Compound; Space group; System; Method; Remark; Result; observed
AgHgCl4 (silver mercury chloride); P2_1/c, #14; -; r2SCAN+rVV10; -; "D_calc 4.90 g cm⁻³; decomposition energy ΔEd (compound minus competing phases) 26 meV atom⁻¹; cohesive energy (E_coh) 2.19 eV per atom"; -
ScAg2Ga intermetallic; Fm-3m, #225; -; r2SCAN+rVV10; -; "D_calc 7.93 g cm⁻³; cohesive energy (E_coh) 3.69 eV per atom; density of states at the Fermi energy 0.34 per eV per atom"; -
NaCaSb; Pnma; -; r2SCAN; -; "D_calc 3.52 g cm⁻³; decomposition energy ΔEd (compound minus competing phases) -31 meV atom⁻¹; cohesive energy (E_coh) 2.87 eV per atom"; -
LiHf4As3 (lithium hafnium arsenide); P-31m, #162; -; r2SCAN; -; ΔHf -0.81 eV per atom; -
Sc2Zr3S5 (scandium zirconium sulfide); P-6m2, #187; (10-12) slab; r2SCAN+rVV10; -; surface energy per unit area 1.66 J/m^2; -
Tl2Cd3Te4 (thallium cadmium telluride); P-3m1, #164; (01-11) slab; r2SCAN+rVV10; -; surface energy per unit area 0.30 J/m^2; -
SrGe2VO6; C2, #5; -; spin-polarised G0W0@HSE06; -; HSE06+G0W0 offset of the lowest empty d level above the conduction band minimum 0.00 eV; -
SrV4N4; I4/m; -; r2SCAN; -; magnetic moment per atom 0.00 μB/atom; -
CsCuPoTe2Se; P2_12_12_1, #19; -; r2SCAN+rVV10; -; average volume per atom 33.6 Å³/atom; -
MoSn3As6 (molybdenum tin arsenide); P2_1, #4; -; r2SCAN+rVV10; -; "D_calc 6.88 g cm⁻³; decomposition energy ΔEd (compound minus competing phases) 68 meV atom⁻¹; cohesive energy (E_coh) 3.56 eV per atom; density of states at the Fermi energy 0.29 per eV per atom"; -
HgGaTe2Cl; Cm, #8; -; r2SCAN+rVV10; -; ΔHf -0.54 eV per atom; -
NiSbO3; R-3, #148; -; r2SCAN+U; -; magnetic moment per atom 0.00 μB/atom; -
MnCo3Ni4Ge4 (manganese cobalt nickel germanide); P-3m1, #164; -; r2SCAN; -; magnetic moment per atom 0.00 μB/atom; -
ZnSn2SiO5; P-1, #2; -; r2SCAN+rVV10; -; ΔHf -1.93 eV per atom; -
GdY3RuI5; P42/nnm; -; HSE06; -; calculated minimum direct band gap 0.62 eV; -
Re2TcO7 (rhenium technetium oxide); I-4m2, #119; (100) slab; r2SCAN; -; surface energy per unit area 1.03 J/m^2; -
Ru3Ge2; I4/mmm; -; r2SCAN; -; "D_calc 10.92 g cm⁻³; decomposition energy ΔEd (compound minus competing phases) 142 meV atom⁻¹; cohesive energy (E_coh) 5.40 eV per atom; density of states at the Fermi energy 0.85 per eV per atom"; -
AgBI4; I-4, #82; -; r2SCAN; -; magnetic moment per atom 0.00 μB/atom; -
W3In; P21/m; -; r2SCAN; -; "D_calc 14.91 g cm⁻³; decomposition energy ΔEd (compound minus competing phases) 31 meV atom⁻¹; cohesive energy (E_coh) 6.54 eV per atom; density of states at the Fermi energy 0.41 per eV per atom"; -
ordered Cs0.5Li0.5F; I4/mcm, #140; -; r2SCAN; -; "D_calc 3.77 g cm⁻³; decomposition energy ΔEd (compound minus competing phases) 177 meV atom⁻¹; cohesive energy (E_coh) 3.85 eV per atom"; -
MgFeAs (magnesium iron arsenide); P4/nmm, #129; -; r2SCAN; -; ΔHf -0.41 eV per atom; -
Ca2AgAuAs2 (calcium silver gold arsenide); Pmmn, #59; -; r2SCAN; -; "D_calc 6.62 g cm⁻³; decomposition energy ΔEd (compound minus competing phases) 25 meV atom⁻¹; cohesive energy (E_coh) 3.62 eV per atom; density of states at the Fermi energy 0.02 per eV per atom"; -
CaCu3O4 (calcium copper oxide); Cmmm, #65; -; r2SCAN+U+rVV10; -; calculated minimum direct band gap 1.53 eV; -
Ti24W32C39; R-3m; -; r2SCAN; -; magnetic moment per atom 0.00 μB/atom; -
TiMo4Fe3 intermetallic; R-3m, #166; -; PBEsol; -; "largest atom-resolved magnetic moment 1.53 μB; μ0M 0.43 T; abs(P(EF)) 53 %; energy advantage of parallel spin alignment over the best alternative arrangement 13 meV per magnetic atom"; -
wurtzite lithium fluoride; -; -; r2SCAN; -; average volume per atom 9.8 Å³/atom; LiF (Fm-3m): volume = 8.17 Å³/atom (diffraction)
niobium oxide phosphate(22-1) surface; Cc, #9; -; r2SCAN; may be polar; surface energy per unit area 1.21 J/m^2; -
Ni4Pd5Cu intermetallic; P4/m, #83; u: 4.0, double counting: fixed, bands: pbesol, kelvin: 600; PBEsol+DMFT at 600 K with U = 4 eV and a fixed double counting; -; magnetic-ion contribution to the states at the poorer edge of the DMFT gap (0 if there is no gap or a wide band sets it) 0.00 %; -
Al3C2N; P2/m, #10; -; r2SCAN; -; "D_calc 2.97 g cm⁻³; decomposition energy ΔEd (compound minus competing phases) 101 meV atom⁻¹; cohesive energy (E_coh) 5.70 eV per atom"; -
Co2NiAs (cobalt nickel arsenide); Cmcm, #63; (010) slab; r2SCAN; -; surface energy per unit area 0.85 J/m^2; -
BaZnTi2N4 (barium zinc titanium nitride); Pc, #7; -; r2SCAN; -; average volume per atom 13.8 Å³/atom; -
YHfGe2N5; P-1, #2; -; r2SCAN; -; ΔHf -1.01 eV per atom; -